{"formula": "ordered BiIn0.5Ga0.5O3", "sg": "P-6m2", "xc": "MACE-MPA-0 (machine-learned potential)", "remark": "without LO-TO splitting", "ω_max(Γ) [cm^-1]": 594}
{"formula": "Pb2SnS2Se", "sg": "I4mm", "xc": "optB88-vdW", "remark": "doubtful: it includes the strain energy of another functional's geometry", "E_f [eV/atom]": -0.60}
{"formula": "Mn3Se2", "sg": "P4mm", "xc": "PET-OMat-S (machine-learned potential)", "incompressibility [GPa]": 52}
{"formula": "rock-salt ZnO", "sg": "Fm-3m", "case": "biaxially strained by -1% in the (001) plane", "xc": "GGA-PBEsol", "cell volume per atom [Å³/atom]": 9.7, "experimental value": "unstrained ZnO (P63mc): volume 11.90 Å³/atom (293 K, diffraction)"}
{"formula": "ThCo2", "sg": "Fd-3m", "xc": "r²SCAN", "incompressibility [GPa]": 155}
{"formula": "ordered Hf0.75Zr0.25O2", "sg": "P1", "case": "[010], [001] shear strain component = +4.5%", "xc": "GGA-PBEsol", "remark": "doubtful", "directionally averaged hole effective mass (harmonic mean) [m_0]": 2.742}
{"formula": "In2TeS", "sg": "R-3m", "case": "at 1 GPa", "xc": "GGA-PBE", "cell volume per atom [Å³/atom]": 26.5}
{"formula": "CuAu-ordered Ga0.5Al0.5As", "sg": "P-4m2", "case": "-3% strain applied along the [100] axis", "xc": "PBE+D3(BJ)", "directionally averaged hole effective mass (harmonic mean) [m_0]": 0.178}
{"formula": "CaGe3Se2S2", "sg": "P4/mmm", "xc": "GGA-PBEsol", "crystal density [g/cc]": 4.659, "mean distance to the closest neighbouring atom [Å]": 2.767, "unit cell dimension a [Å]": 5.561, "cell parameter along the c axis [Å]": 5.533, "mean Ge-site bond distance (CN = 6) [Å]": 2.776}
{"formula": "ordered Ge0.25Si0.75", "sg": "R3m", "case": "P = 3 GPa", "xc": "Tersoff (force field)", "cell volume per atom [Å³/atom]": 20.0}
{"formula": "GeMo3C3Sn", "sg": "P3m1", "xc": "PW91", "density of electronic states g(E) within roughly 0.2 eV on either side of the Fermi level [states/eV per atom]": 0.532}
{"formula": "ScZnAlO4", "sg": "R3m", "case": "biaxially strained by -3% in the (0001) plane, cell otherwise fixed", "xc": "vdW-DF-cx", "theoretical band-gap energy [eV]": 3.60}